At the DFT (PBEsol) level, NaSbN₂ (R3̄m) shows an incompressibility of 108 GPa.

At the PET-OMAD-S (machine-learned potential) level, YNaS₂ (R3̄m) shows an incompressibility of 47 GPa.

At the PET-OMAD-S (machine-learned potential) level, InPdAu₂ (P3m1) shows an incompressibility of 125 GPa.

At the DFT (PBEsol) level, AlB2-type HfB₂ (P6/mmm) shows an incompressibility of 266 GPa. In experiments on it, the bulk modulus is 222 GPa.

At the DFT (PBE) level, IrZrSi₃ (I4mm) shows an incompressibility of 149 GPa.

According to DFT (PBEsol), TiSi₂C₃ (I4̄m2) has an incompressibility of 200 GPa.

At the DFT (PBEsol) level, Al₃NiCoRh (P4mm) shows an incompressibility of 190 GPa.

According to DFT (PBEsol), half-Heusler SnPdHf has an incompressibility of 138 GPa.

According to DFT (PBEsol), GaAs (+1.5% biaxial strain in the (001) plane) has an incompressibility of 65 GPa. Experiment gives unstrained GaAs (F-43m) a bulk modulus of 76.9 GPa.

At the DFT (PBEsol) level, Mo₂Ta (Fmmm) shows an incompressibility of 258 GPa.

At the DFT (PBEsol) level, Ti (Fm3̄m) shows an incompressibility of 115 GPa. When Ti (P63/mmc) is measured, the bulk modulus is 105.1 GPa (300 K).

According to DFT (PBEsol), Al₂CaC₂ (P3̄m1) has an incompressibility of 130 GPa.

At the DFT (PBEsol) level, GaBP2 (P-4m2) shows an incompressibility of 117 GPa.

According to DFT (PBEsol), zircon-type VLuO₄ has an incompressibility of 147 GPa. Experiment gives it a bulk modulus of 147 GPa (powder, high-pressure X-ray diffraction in methanol-ethanol).

At the PET-OMAD-S (machine-learned potential) level, PbGe (F4̄3m) shows an incompressibility of 39 GPa.

According to PET-MAD-S 1.6 (machine-learned potential), NbTaMo2 (Fm-3m) has an incompressibility of 160 GPa.

At the SevenNet-0 (machine-learned potential) level, AlNiIrTa (P4mm) (remark: doubtful: it relaxed to a cell whose proportions differ from the given one's by over 8%) shows an incompressibility of 169 GPa.

According to DFT (PBEsol), Al2AsP (P3m1) has an incompressibility of 79 GPa.

According to PET-OMAD-S (machine-learned potential), AlInPSb (P3m1) has an incompressibility of 57 GPa.

At the DFT (PBEsol) level, Na₂Te (Fm3̄m) (at 2 GPa) shows an incompressibility of 28 GPa.

According to DFT (PBEsol), K₂S (Fm3̄m) (at 8 GPa) has an incompressibility of 52 GPa.

According to PET-MAD-S 1.6 (machine-learned potential), PtMo₂Ti (P4₂/mmc) has an incompressibility of 206 GPa.

According to DFT (PBEsol), AlWHfC (P6̄m2) has an incompressibility of 183 GPa.

At the PET-OMAD-S (machine-learned potential) level, rock-salt ScN (Fm-3m) (at 3 GPa) shows an incompressibility of 204 GPa. In the lab, ScN (Fm-3m) shows a bulk modulus of 221 GPa (powder, synchrotron XRD in a diamond anvil cell to 53.9 GPa).

At the PET-OMAD-S (machine-learned potential) level, GaAlN2 (R3m) shows an incompressibility of 188 GPa.

According to DFT (PBEsol), AuBe (Pm3̄m) has an incompressibility of 168 GPa.

At the PET-OMAD-S (machine-learned potential) level, thiogallate-type Al₂CdSe₄ shows an incompressibility of 36 GPa. As measured, it has a bulk modulus of 52.1 GPa (defect chalcopyrite, second-order Birch-Murnaghan fit, high-pressure X-ray diffraction).

According to DFT (PBEsol), Mg₂SrSb₂ (P3̄m1) has an incompressibility of 41 GPa.

At the DFT (PBEsol) level, PtZrGe (F4̄3m) (-1% biaxial strain in the (111) plane) shows an incompressibility of 168 GPa.

At the DFT (PBE) level, ZnSe (at 1 GPa) shows an incompressibility of 61 GPa. As measured, ZnSe (zincblende, F-43m) at ambient pressure has a bulk modulus of 64.7 GPa (low-temperature limit).

According to DFT (PBEsol), Au₂RhSc₃ (P3̄m1) has an incompressibility of 126 GPa.

According to PET-OMAD-S (machine-learned potential), Hf₂YB₆ (R3̄m) has an incompressibility of 208 GPa.